First-principles data

We ran HSE06@PBE on reidite (O4SiZr) (+1% equibiaxial strain in (001), other strain components zero) and found that its calculated smallest direct gap is 6.316 eV.
We ran DFT (r2SCAN) on tetragonal HfO7Sr3Ti (space group I4mm) ((001) biaxial strain, ε = -2.4%) and found that its cell length a is 3.922 Å, its lattice constant c is 20.88 Å, its crystal density is 6.216 g/cm^3, its average distance from each atom to its closest neighbor is 2.125 Å, its shortest Sr–neighbor distance in the first coordination shell is 2.465 Å and its first-shell Sr bond distance (max.) is 2.878 Å.
When cubic BiIn3 (space group Fm-3m) is calculated with DFT (PBEsol), the volume is 27.5 Å^3/atom.
We ran DFT (PBEsol) on cubic BaF2 (space group Fm-3m) (in the unit cell of SrF2) and found that its low-frequency dielectric constant is 5.5. In the lab, unstrained BaF2 (fluorite, Fm-3m) shows a static permittivity of 7.32 (298 K).
When a 2D slab of BaO4Sn3 (in the unit cell of PbSn3O4) is calculated with SCAN (remark: doubtful), the electron affinity χ is 1.01 eV.
When hexagonal AlTl3 (space group P-6m2) (under 2 GPa) is calculated with PW91, the calculated band-gap energy is 0.00 eV.
We ran DFT (PBE) on tetragonal CaO6SrTi2 (space group P4/mmm) and found that its volume is 12.0 Å^3/atom.
We ran rev-vdW-DF2 on orthorhombic BN (space group Fmm2) ([010] axis strained uniaxially by -2%) and found that its min. optical phonon freq. at Γ (imag. as negative) is 739.4 cm-1.
We ran HSE06@PBE on MoSSe (space group P63mc) (+0.75% biaxial strain in the (0001) plane) and found that its calculated band-gap energy is 1.10 eV. As measured, MoSSe (P3m1) has a band gap of 1.96 eV (film, 1 layer, 13 K, scanning tunnelling spectroscopy).
We ran hybrid DFT (HSE06) on CdMnTe2 (space group P4/mmm) (remark: not the ground state) and found that its maximum site-projected spin moment is 4.560 μB.
We ran DFT (PBEsol) on galena (PbS) (space group Fm-3m) and found that its m.p. is 1321 K. In the lab, it shows a melting point of 1114 °C (maximum melting point).
We ran DFT (LDA) on trigonal Ge2Sc2Se5 (space group P-3m1) and found that its E_form is -1.03 eV per atom.
We ran MACE-MPA-0 (machine-learned potential) on rhombohedral Fe4GeSi3 (space group R3) ((0001) biaxial strain, ε = +3%) and found that its volume is 11.7 Å^3/atom.
When MgPb2Se2Te (space group Imm2) (+1.5% biaxial strain in the (010) plane) is calculated with DFT (PBEsol), the first-shell Pb bond distance (max.) is 3.295 Å and the strain perpendicular to the (010) plane is -0.333 %.
When rhombohedral Bi3Se4 (space group R-3m) ([11-20] axis strained uniaxially by +0.8%) is calculated with PBE+D3(BJ), the volume is 28.3 Å^3/atom. When unstrained Bi3Se4 (R-3m) is measured, the volume is 29.67 Å³/atom (diffraction).
When cubic Bi2Cd2O7 (space group Fd-3m) is calculated with MACE-MPA-0 (machine-learned potential), the E_form is -1.04 eV per atom.